Computed values

## orthorhombic GaO3Sc in Pbcn, No. 60
DFT-r2SCAN results
volume: 11.5 Å³ per atom

## AlSi4C4N in R3m
DFT-HSE06 results
volume: 10.3 Å³ per atom

## rhombohedral CaO3Ti in R-3, No. 148
DFT-r2SCAN results
volume: 12.1 Å³ per atom
observed: CaO3Ti (Pnma): volume = 11.17 Å³/atom (diffraction)

## tetragonal BiPd6Zn in P4/mmm, No. 123
DFT-r2SCAN results
bulk modulus: 156 GPa

## orthorhombic Al2F7Ga in Pmc2_1, No. 26, (100) surface
DFT-r2SCAN results
remark: may be polar
surface energy: 2.13 J/m²

## LiSi in I41/a
DFT-r2SCAN results
bulk modulus: 56 GPa

## rhombohedral CS2Ta2 in R-3m, No. 166
DFT (LDA) results
energy of formation: -1.04 eV per atom

## TiMoN2 in P63/mmc, (10-13) surface
DFT-r2SCAN results
surface energy: 1.17 J/m²

## Ag2Sn in P-3m1, (11-22) surface
r2SCAN+rVV10 results
surface energy: 0.76 J/m²

## rhombohedral perovskite CuLaO3
DFT-r2SCAN results
largest atomic moment: 0.71 μB
magnetisation: 0.00 T
lead of parallel spins over the best other order: -90 meV per magnetic atom

## TaBeB in I-4m2, (114) surface
DFT-r2SCAN results
surface energy: 3.55 J/m²

## Ni2FeF6 in P21/c
r2SCAN+U results
largest atomic moment: 3.45 μB
magnetisation: 0.00 T
lead of parallel spins over the best other order: -20 meV per magnetic atom